Calculated properties

Task: estimate the DFT-r2SCAN result for LiGe2N3 [Cmc21].
Answer: calculated smallest direct band-gap energy Eg,dir 3.48 eV
Experimentally, it has a band gap of 4.16 eV.

Task: estimate the r²SCAN+rVV10 result for In2 S4 Zn3 [#115].
Answer: mean atomic volume 22 Å³/atom

Q: What does DFT-r2SCAN give for ZrIrZn [Pnma]?
A: The mean atomic volume is 17 Å³/atom.

Q: What does DFT-r2SCAN give for La2AsO2 [Cmce]?
A: The E_form is -3.0 eV/atom.

Q: What does PBEsol give for In2O3: In2O3 with 1 Al, 1 N and 2 H added, and 1 In removed, in charge state −1, structure 30bd1e?
A: The ΔE vs. initial structure is -3.46 eV.

Task: estimate the DFT-r2SCAN result for Ba2 Na10 O7 [#164].
Answer: calculated VBM–CBM gap 2.6 eV

Task: estimate the r²SCAN+rVV10 result for H1 La1 Rh1 [#63].
Answer: ρ 8.21 g/cm³, E_coh per atom 4.83 eV/atom and DOS at EF 0.32 per eV per atom

Q: What does DFT-r2SCAN give for Pd3 Rb2 S4 [#69]?
A: The ρ is 4.57 g/cm³, the energy above the convex hull of competing phases is -67 meV atom⁻¹ and the E_coh per atom is 3.71 eV/atom.